ordered Ge0.75Si0.25 (No. 156), +1.2% uniaxial strain along [11-20] / DFT-PBEsol / unit-cell parameter a: 3.961 Å / c-axis lattice parameter: 19.56 Å / density ρ: 4.575 g/cc / avg. NN distance rNN: 2.426 Å / shortest Ge nearest-neighbour distance: 2.419 Å / longest Ge–neighbour distance in the first coordination sphere: 2.473 Å
Ag14Fe2O9 (No. 147) / PBE+U / unit-cell parameter a: 7.348 Å / c-axis lattice parameter: 8.089 Å
MoSSe (No. 156) / PBE+D3(BJ) / unit-cell parameter a: 3.210 Å / c-axis lattice parameter: 24.78 Å / density ρ: 6.215 g/cc / avg. NN distance rNN: 2.454 Å [experimental value: MoSSe (P3m1): a = 3.25 Å (film, 1 layer, 13 K, STM height profile)]
ordered InP0.4As0.4Sb0.2 (No. 119) / DFT (LDA) / unit-cell parameter a: 4.275 Å / c-axis lattice parameter: 30.14 Å / density ρ: 5.473 g/cc / avg. NN distance rNN: 2.593 Å
SnWO5 (No. 9), at 6 GPa / DFT-r2SCAN / unit-cell parameter a: 12.88 Å / cell length b: 4.768 Å / c-axis lattice parameter: 5.454 Å / density ρ: 7.897 g/cc / shortest Sn nearest-neighbour distance: 1.934 Å / volume change: -4.544 %
GeSiN2O (No. 8), +1.5% uniaxial strain along [010] / DFT-PBE / unit-cell parameter a: 5.645 Å / cell length b: 9.305 Å / c-axis lattice parameter: 5.024 Å / density ρ: 3.643 g/cc / avg. NN distance rNN: 1.725 Å / shortest Si nearest-neighbour distance: 1.653 Å
scheelite-type NaO4I, -3% biaxial strain in the (001) plane / DFT-PBE / unit-cell parameter a: 5.270 Å / c-axis lattice parameter: 12.59 Å / density ρ: 4.063 g/cc / avg. NN distance rNN: 1.912 Å / shortest Na nearest-neighbour distance: 2.471 Å / longest Na–neighbour distance in the first coordination sphere: 2.695 Å [experimental value: unstrained NaO4I (scheelite type, I41/a): a = 5.32, c = 11.93 Å; unstrained NaO4I (tetragonal, I41/a): density 4.12 g/cm³ (single crystal)]
MnZnTe2 (No. 166) / DFT-PBEsol / unit-cell parameter a: 3.891 Å / c-axis lattice parameter: 20.24 Å / density ρ: 7.048 g/cc / avg. NN distance rNN: 2.782 Å / shortest Mn nearest-neighbour distance: 2.754 Å / longest Mn–neighbour distance in the first coordination sphere: 2.754 Å